Formula & Symmetry & Theory & Result & expt. \\
\hline
Be$_4$ON$_2$ & #160 & r2SCAN+rVV10 & formation energy from the elements -1.72 eV per atom & - \\
GeSi$_2$P$_4$ & #87 & r²SCAN & magnetic moment 0.00 μ_B/atom & - \\
Ir$_4$GeSb$_3$(0 1 1) surface & #11 & r²SCAN & surface formation energy 1.15 J/m^2 & - \\
thortveitite-type In$_2$Ge$_2$O$_7$ & #12 & r²SCAN & volume 13.0 Å³ per atom & volume = 12.54 Å³/atom (diffraction) \\